Computed values

crystal & space group & system & theory & remark & result & expt. \\
\hline
orthorhombic In3AlAs4 & Pmm2 & - & GGA-PBE & - & density 4.983 g/cm³; mean distance to the nearest neighbour 2.581 Å; lattice constant a 4.287 Å; lattice constant b 8.596 Å; lattice constant c 6.069 Å; mean distance from the As site to its 4 nearest neighbours 2.630 Å & - \\
Sr2PbHf3O9 & P4/mmm & +1.2% shear strain between [100] and [001] & GGA-PBE & - & hole mass (harmonic mean over directions) 1.652 m_e; energy relative to the unstrained cell 0.498 meV/atom; shear stress 0.938 GPa & - \\
trigonal Cd4SSeTe2 & P3m1 & -1% uniaxial deformation along [0001] & HSE & - & theoretical band gap 0.78 eV & - \\
Ag3NiAl4 & R3 & - & r2SCAN+rVV10 & - & density of states within about 0.2 eV of the Fermi level 0.237 states/eV per atom & - \\
monoclinic Ga4In2N3Sb3 & Cm & - & PET-MAD-S 1.6 (machine-learned potential) & - & volume 20.1 Å³/atom & - \\
chalcopyrite copper gallium diselenide & I-42d & pressure: 4 GPa & GGA-PBEsol & without LO-TO splitting & highest zone-center phonon frequency 270 cm-1 & CuGaSe2 (chalcopyrite, I-42d) at ambient pressure: highest zone-centre phonon 273 cm⁻¹ (single crystal, E mode, Raman) \\
hexagonal NbMoPt6 & P-6m2 & +2% uniaxial deformation along [0001] & r²SCAN & - & lattice constant a 5.517 Å; lattice constant c 4.741 Å; density 18.06 g/cm³; mean distance to the nearest neighbour 2.722 Å; shortest distance from Pt to its first shell of neighbours 2.691 Å; longest distance from Pt to its first shell of neighbours 2.872 Å & - \\
cubic YIr2 & Fd-3m & fixed YAl2 cell & GGA-PBE & - & theoretical band gap 0.00 eV & unstrained YIr2 (Fd-3m): band gap 0 eV (a metal, no gap) \\
trigonal Co2AuCu3Sn6 & P312 & - & MACE-MPA-0 (machine-learned potential) & without LO-TO splitting & highest zone-center phonon frequency 219 cm-1 & - \\
orthorhombic Cd2SeSO8 & Amm2 & - & SevenNet-0 (machine-learned potential) & - & formation energy -1.15 eV/atom & - \\
Tl3SbBr6 & Fm-3m & at 6 GPa & GGA-PBE & - & lattice constant a 10.98 Å; density 6.090 g/cm³; mean distance to the nearest neighbour 2.936 Å; mean distance from the Br site to its 2 nearest neighbours 2.745 Å & - \\
rhombohedral Mn2ZrTiO6 & R3 & biaxially strained by +1.2% in the (0001) plane & HSE & not the ground state & net magnetic moment 1.00 μB/atom & - \\
tetragonal SmCo2Ge2 & I4/mmm & - & r²SCAN & - & theoretical band gap 0.00 eV & - \\
orthorhombic germanium dioxide & C2221 & - & GGA-PBE & - & volume 17.0 Å³/atom & GeO2 (P42/mnm): volume 9.23 Å³/atom (diffraction) \\
orthorhombic Ga2AlAs3 & Imm2 & biaxially strained by +1% in the (001) plane & GGA-PBEsol & - & lattice constant a 4.051 Å; lattice constant b 12.15 Å; lattice constant c 5.611 Å; density 4.705 g/cm³; mean distance to the nearest neighbour 2.461 Å; shortest distance from As to its first shell of neighbours 2.460 Å & - \\
orthorhombic Al3As2Sb & Imm2 & - & PET-MAD-S 1.6+D3(BJ) (machine-learned potential) & - & shear modulus (Hill average) 35.11 GPa; Young's modulus (Hill average) 88.68 GPa & - \\
rhombohedral BiSbSe2Te & R3m & - & r2SCAN+rVV10 & - & hole mass (harmonic mean over directions) 0.411 m_e & - \\
ZrTiNi2Si4 & Pm & - & PET-OMat-S (machine-learned potential) & - & formation energy -0.57 eV/atom & - \\
rhombohedral BaSrHfZrO6 & R-3m & - & PET-MAD-S 1.6 (machine-learned potential) & - & volume 14.4 Å³/atom & - \\
orthorhombic B3N2P & Imm2 & applied [001]–[100] shear of +3% & GFN1-xTB (tight binding) & - & lowest optical phonon at the zone centre (negative if imaginary) 351.9 cm⁻¹ & - \\
Y2O2Te & I4/mmm & +2% biaxial strain in the (001) plane & HSE06@PBE & - & theoretical smallest direct gap 2.984 eV & - \\
tetragonal Cd2TeS & P4/mmm & - & GGA-PBEsol & - & elastic constant C13 35.90 GPa; elastic constant C33 134.2 GPa; elastic constant C44 24.00 GPa; Poisson's ratio (Hill average) 0.299; longitudinal speed of sound in a polycrystal 4.074 km/s; transverse speed of sound in a polycrystal 2.180 km/s & - \\
8H-silicon carbide & - & initialized in the P63mc phase & r²SCAN & - & volume 10.3 Å³/atom & volume 10.34 Å³/atom (8-layer polytype, diffraction) \\
tetragonal Sr2RuNbO6 & P4/mmm & pressure: 1.5 GPa & GGA-PBEsol & - & volume 12.3 Å³/atom & - \\